GGA-PBEsol predicts that tetragonal TiZrO₄ (space group I4₁/a) has an E_f of -3.4 eV per atom. Experimentally, TiZrO4 (alloy, Pbcn) has a formation enthalpy of -2024 kJ/mol (298 K, oxide-melt solution calorimetry).
rev-vdW-DF2 gives HfPtSe4 (space group P21/m) a crystallographic density Dx of 8.064 g/cc, a ⟨dNN⟩ of 2.577 Å, an a of 7.642 Å, a cell length b of 3.735 Å, a c of 9.953 Å and a lattice angle β of the conventional cell of 91.49 degrees.
HSE06@PBE predicts that tetragonal MgSn₂ZnO₄ (space group I4mm) has a calculated Eg of 2.3 eV.
PBE+D3(BJ) predicts that rhombohedral PbSnAs₂ (space group R3m) (at 1 GPa) has a (V − V0)/V0 of -3.622 %.
MACE-MPA-0 (machine-learned potential) gives 2H-germanium carbide a ΔE relative to Cm of -287.3 meV/atom.
GGA-PBEsol predicts that MoPt2-type VNi₂ (-3% uniaxial strain along [010]) has a density of states within about 0.2 eV of the Fermi energy of 0.856 states/eV per atom, a ⟨vF⟩ of 3.322 10⁵ m/s, an E_strain of 4.392 meV/atom and a uniaxial stress (+ tensile, − compressive) of -3.742 GPa.
MACE-MPA-0 (machine-learned potential) predicts that rhombohedral YGaO₃ (space group R32) (R32 order with 57% unlike pairs) has a volume per atom of 12 Å3/atom.
PET-MAD-S 1.6 (machine-learned potential) gives orthorhombic Ba₂YTaF₁₂ (space group C222) (remark: without LO-TO splitting) a top zone-centre optical mode of 627 cm-1.
DFT-LDA predicts that chalcopyrite magnesium silicon nitride (space group I4̄2d) has an E_f of -1.5 eV per atom.
PET-MAD-S 1.6+D3(BJ) (machine-learned potential) gives Ga4SeS3 (space group P3m1) (+1.6% biaxial strain in the (0001) plane) an E_strain of 4.911 meV/atom and an average in-plane normal stress (+ tensile, − compressive) of 2.133 GPa.
r²SCAN predicts that orthorhombic lithium iron phosphate (LiFePO₄) (space group Pnma) (-1% biaxial strain in the (001) plane) (remark: not the ground state) has a largest atomic spin magnetic moment of 3.659 Bohr magnetons. Measurements on unstrained LiFePO4 (olivine, Pnma) find an ordered moment of 3.8 μB (for Fe, neutron diffraction).
PBE+U predicts that Mg3Mn3B4O12 (space group R3) has an E_f of -2.7 eV per atom.